Computed values

## MnSe (P-6m2)
PBE results
heat of formation: -0.3 eV per atom
observed: MnSe (Fm-3m): formation enthalpy -160 kJ/mol (powder, vapour decomposition)